Calculated properties

compound & symmetry & system & method & remark & result & observed \\
\hline
CaF2 & P4_2/mnm & - & PBEsol & - & lowest optical-branch frequency at the BZ center (negative for an imaginary mode) 41.33 cm^-1; average lattice thermal conductivity at 300 K 7.930 W/m-K; lattice contribution to the thermal conductivity normal to the c axis at 300 K 6.554 W/m-K; c-axis phonon thermal conductivity κph at T = 300 K 10.68 W/m-K; direction-averaged lattice contribution to the thermal conductivity at 300 K with every element isotopically pure 7.956 W/m-K & CaF2 (Fm-3m): thermal conductivity = 9.76 W/(m K) (300 K); CaF2 (fluorite, Fm-3m): thermal conductivity = 10 W/(m K) (273 K) \\
AgRhCuSi & F-43m & - & HSE06 & - & computed band gap Eg 0.0 eV & - \\
La2Ag4ZnIn3 & Amm2 & shear strain of +4.5% between the [100] and [010] directions & r2SCAN & - & computed band gap Eg 0.0 eV & - \\
D019 Fe3Sn & P6_3/mmc & [1-100] axis strained uniaxially by -0.5% & BLYP & - & magnetic moment 1.8 μB per atom & Fe3Sn (P63/mmc): net moment = 1.7 μB/atom (at 2 K, by SQUID magnetometry, on a single crystal) \\
AlO & Immm & - & HSE06 & - & computed band gap Eg 3.0 eV & - \\
NaAlAsH & P63mc & - & PET-OMat-S (machine-learned potential) & - & enthalpy of formation -0.4 eV per atom & - \\
Y2SnS & R-3m & - & LDA & - & elastic constant C13 80.52 GPa; elastic constant C33 125.8 GPa; elastic constant C44 54.76 GPa; Poisson's ratio (Voigt–Reuss–Hill average) 0.356; longitudinal acoustic velocity (polycrystalline average) 4.565 km s⁻¹; speed of sound (shear waves, polycrystal) 2.158 km s⁻¹ & - \\
PdNi2Ga & P4/mmm & on the lattice of PdNi2Al & r2SCAN & without LO-TO splitting & highest Γ-point phonon frequency 271 cm^-1 & - \\
Ti2SnO6 & P-31m & - & MS1 & - & average volume per atom 11 Å3/atom & - \\
CdIrNiPb & F-43m & - & PBEsol+DMFT & - & max. long-lived d moment (PM state) 0.146 μB; maximum instantaneous local moment of a d shell 0.931 μB; ratio of the quasiparticle effective mass to the band mass 1.258 & - \\
Mg3VRh4 & R-3m & - & PET-MAD-S 1.6 (machine-learned potential) & - & average volume per atom 14 Å3/atom & - \\
Pb4Cd2S3Se3 & C2/m & +2.25% uniaxial strain along [010] & r2SCAN & - & strain energy per atom 2.737 meV atom⁻¹; uniaxial stress σ (positive in tension) 1.498 GPa & - \\